Simulation summary

r2SCAN gives SrCaTi2O6 (I-42m) a formation energy per atom of -3.48 eV per atom.

HSE06 gives ZrFe4Si2 (P42/mnm) (remark: doubtful) a formation energy per atom of -0.37 eV per atom.

SevenNet-0 (machine-learned potential) gives Cs2Rb2Na8As3P (Fmm2) (remark: doubtful: it relaxed to a cell whose proportions differ from the given one's by over 8%) a bulk elastic modulus of 12 GPa.

HSE06 gives BaMnAs2O8 (C2/m) (remark: not the ground state) a computed bandgap energy of 3.22 eV.

MS0 gives a (11-20) slab of SrAuAg2 (R3m) (thickness t = 9.3 Å) a WF of 3.67 eV.

BEEF-vdW predicts that a neutral vacant La site (Vac_La) (12-fold site) in La2Pt3Zn2 (P21/m) (28-atom cell, μ_i = μ_i(pure element)) (remark: doubtful: it includes the strain energy of another functional's geometry) has a formation energy E_f of 2.39 eV.

r2SCAN predicts that the (100) surface of Cs2PdH4 (P42/mnm) (6.1 Å film) has an ionization potential of 4.14 eV.

PBEsol predicts that the (101) surface of HfTi2Al4 (I4/mmm) (12.4 Å film) has a near-Fermi-level density of states (DOS, window half-width ≈ 0.2 eV) of 0.906 states/eV per atom.

LDA predicts that a neutral Hg-on-As antisite defect (Hg_As) in Hg2SnGeAs4 (I-4) (32-atom simulation cell) has a computed energy of the lowest unoccupied state relative to the highest occupied state of 0.000 eV.

r2SCAN gives Nb substituting for Si in β-Si3N4 (P63/m) (8.33% Nb) an a of 7.646 Å, a cell parameter along the c axis of 2.960 Å, an average bond length at the dopant site (4 nearest neighbors) of 1.966 Å and a lattice volume change on a per-atom basis of 3.891 %.

r2SCAN predicts that a neutral Zn-on-Ge antisite defect (Zn_Ge) in Cu9Zn2Ge (P4/mmm) (48-atom simulation cell) has an average outward displacement of the defect's nearest neighbors of -0.003 Å and a maximum atomic displacement in the host lattice of 0.030 Å.

HSE06 gives a (111) slab of PdIn2 (Fm-3m) (thickness t = 18.3 Å) (remark: doubtful: it includes the strain energy of another functional's geometry) a surface energy σ of 0.80 J/m2.

PET-OMat-S (machine-learned potential) predicts that the (010) surface of Pt3Ni2Al (Cmmm) (11.6 Å film) has a surface energy σ of 1.87 J/m2.

PBEsol predicts that a (100) slab of YbCr2Si2 (I4/mmm) (thickness t = 5.6 Å) (remark: doubtful) has a computed bandgap energy of 0.00 eV.

PBEsol predicts that P substituting for Se (site 3 of 4) in Cd2HgSe2Te (Cm) (1 in 12) has a substitution energy E_sub of 1.61 eV.

vdW-DF2 gives Pt substituting for Cu in stannite Cu2HgSnSe4 (I-42m) (1 in 8) (remark: doubtful: it includes the strain energy of another functional's geometry) a substitution energy E_sub of 1.26 eV.

SOGGA11 gives a neutral Au vacancy (site 3 of 5) in Au12Ag3Cu (P4/mmm) (32-atom cell) a near-Fermi-level density of states (DOS, window half-width ≈ 0.4 eV) of 0.304 states/eV per atom.

GFN1-xTB (tight binding) predicts that wurtzite InP (P63mc) has an atomic volume of 26.7 Å³/atom. Experimentally, InP (F-43m) has a volume of 25.41 Å³/atom (diffraction).

r2SCAN predicts that CrCoPt2 (P4/mmm) (remark: doubtful: the cell isn't fully relaxed) has a bulk elastic modulus of 166 GPa.

B1WC gives wurtzstannite Cu2MnGeSe4 a computed maximum gap around the Fermi energy of 0.987 eV, a computed energy of the lowest unoccupied state relative to the highest occupied state of 0.987 eV and a largest atomic spin magnetic moment of 4.393 μB. When it is measured, the band gap is 1.48 eV.

HSE06 gives Nb substituting for Bi in rhombohedral Bi (R-3m) (1 in 32) a near-Fermi-level density of states (DOS, window half-width ≈ 0.4 eV) of 0.323 states/eV per atom.

HISS predicts that ZrNbMo2Cr4C4 (I4mm) has an atomic volume of 11.2 Å³/atom.

PBEsol gives MnHgTe2 (R-3m) a near-Fermi-level density of states (DOS, window half-width ≈ 0.4 eV) of 0.528 states/eV per atom, a near-E_F spin polarization of 0.35 % and a largest atomic spin magnetic moment of 3.267 μB.

r2SCAN gives a neutral vacant Se site (Vac_Se) (site 6 of 6) in a sheet of SnPt3S2Se6 (36-atom cell, μ_i = μ_i(pure element)) a formation energy E_f of 2.19 eV.